In2BNP2 (Cm) (-0.75% uniaxial strain along [001]) was studied in HSE06, where its lowest optical-branch frequency at the BZ center (negative for an imaginary mode) equals 82.50 1/cm.
ordered Ga0.625Al0.375Sb0.5As0.5 (Amm2) (+3% strain along the [100] axis, no transverse cell relaxation) was studied in PBEsol, where its E_strain equals 7.747 meV per atom and its axial stress under uniaxial loading (tensile positive) equals 3.104 GPa.
ordered Sc0.5Ga0.25Al0.25N (P4/mmm) was studied in r²SCAN, where its hole conductivity effective mass (directional harmonic mean) equals 0.306 m_e.
Within r²SCAN, ScCu2GaO4 (P-3m1) (remark: without LO-TO splitting) is found to have a highest optical phonon frequency at Γ of 753 1/cm.
Ta2Ti2Ru (I4/mmm) was studied in BLYP, where its mean density of states in a window of roughly ±0.2 eV centred on E_F equals 1.383 states/eV per atom.
Within r²SCAN, GeC (P-6m2) (under biaxial strain of -3% in the (0001) plane, other dimensions fixed) is found to have a mean nearest-neighbour (NN) spacing of 1.852 Å, a minimum first-shell coordination distance d_min of C of 1.595 Å and a maximum first-shell C–neighbour separation r_max of 1.958 Å.
CoAgSn4 (P4/mmm) was studied in mBEEF, where its volume equals 22 Å^3/atom.
NaTlS2 (R-3m) was studied in N12-SX, where its theoretical electronic band gap equals 1.5 eV.
Ag3Pt5 (Amm2) (at the lattice parameters of Ag3Au5) was studied in r²SCAN+rVV10+SOC, where its mean density of states in a window of roughly ±0.2 eV centred on E_F equals 0.758 states/eV per atom.
Ca2Au2PSb (P3m1) (at 4 GPa) was studied in MS1, where its mean density of states in a window of roughly ±0.2 eV centred on E_F equals 0.174 states/eV per atom.
Ga2AlP2As (Cm) was studied in PBEsol, where its orientationally averaged electronic relative permittivity ε_r,∞ equals 10.54 and its static refractive index n(0) averaged over directions equals 3.246.
Within HSE06, CsIF6 (R-3m) is found to have a theoretical lowest direct band-gap energy E_dir of 5.318 eV, a hole conductivity effective mass (directional harmonic mean) of 5.985 m_e, a G_H of 2.10 GPa, a modulus of elasticity (Hill average) of 5.77 GPa, an elastic constant C11 of 12.09 GPa and an elastic constant C12 of 5.85 GPa.
SrMgCu2Ag2 (P-3m1) (on the lattice of SrMgCu2Zn2) was studied in PBEsol (remark: without LO-TO splitting), where its highest optical phonon frequency at Γ equals 242 1/cm.
PtAg3 (Pm-3m) (under 2 GPa) was studied in r²SCAN (remark: without LO-TO splitting), where its highest optical phonon frequency at Γ equals 183 1/cm.
Within HSE06, Ti5CN4 (P-6m2) (remark: doubtful: it includes the strain energy of another functional's geometry) is found to have an E_form of -1.3 eV/atom.
Within HSE06, 2H-YCuO2 (P63/mmc) (under biaxial strain of +1.6% in the (10-10) plane, other dimensions fixed) is found to have a theoretical lowest direct band-gap energy E_dir of 4.132 eV.
KAuSe (Cmcm) was studied in r²SCAN, where its E_form equals -0.8 eV/atom.
KZnP (P4/nmm) was studied in PET-OMat-S (machine-learned potential), where its volume equals 23 Å^3/atom. When KZnP (P63/mmc) is measured, the volume is 24.48 Å³/atom (diffraction).
IrRh4Al5 (P4/m) was studied in LAK, where its mean density of states in a window of roughly ±0.2 eV centred on E_F equals 0.239 states/eV per atom.
VGa (Cmcm) was studied in BEEF-vdW, where its theoretical electronic band gap equals 0.0 eV. Experiment gives VGa (phase not stated) a band gap of 0 eV (a metal, no gap).
ordered Ca2AuSb0.5P0.5 (P2/m) was studied in LDA, where its theoretical electronic band gap equals 0.0 eV.
Within B1WC, ordered Mg0.25Hg0.375Zn0.375Se (P3m1) (at the lattice parameters of Mg2Hg3Zn3S8) is found to have a theoretical electronic band gap of 1.0 eV.
ordered Mg0.25Cd0.5Zn0.25Se (Pm) (under 0.5 GPa) was studied in PBEsol (remark: without LO-TO splitting), where its highest optical phonon frequency at Γ equals 279 1/cm.
Within r²SCAN+D3(BJ)-ATM+SOC, Ti3Mo (Imma) is found to have a volume of 16 Å^3/atom.
ordered PbSe0.8Te0.2 (R-3m) ((0001) biaxial strain, ε = -1%) was studied in HISS+SOC (remark: doubtful: the gap is so narrow that the bands may be crossed or inverted), where its theoretical electronic band gap equals 0.0 eV.
ZnPtPd2 (P4/mmm) was studied in r²SCAN, where its intrinsic resistivity at 300 K equals 14 uOhm cm.
BaCuAlSi2 (I-4m2) (+0.8% uniaxial strain along [001]) was studied in r²SCAN, where its ⟨ε_⊥⟩ equals -0.219 %.
Within PBEsol+D3(BJ), Ba3Sr3AsP2Br3 (Cm) is found to have a volume of 32 Å^3/atom.
Within PBEsol, AgCuCdSiSe4 (I-4) is found to have an elastic constant C33 of 75.87 GPa, an elastic constant C44 of 27.08 GPa, a Poisson's ratio ν_H in the Hill approximation of 0.359, a longitudinal sound velocity v_l (polycrystalline) of 4.031 km s⁻¹, a shear sound speed (polycrystalline) of 1.892 km s⁻¹ and a Θ_D (elastic) of 221.8 K.
PbSnSSe (P2/m) was studied in HSE06, where its theoretical electronic band gap equals 0.2 eV.
LiBa4AuC2O10 (I-42m) was studied in r²SCAN+D3(BJ) (remark: doubtful: it includes the strain energy of another functional's geometry), where its E_form equals -2.3 eV/atom.
B19 VPt (Pmma) was studied in r²SCAN, where its volume equals 14 Å^3/atom. Experiment gives VPt (P4/mmm) a volume of 14.08 Å³/atom (diffraction).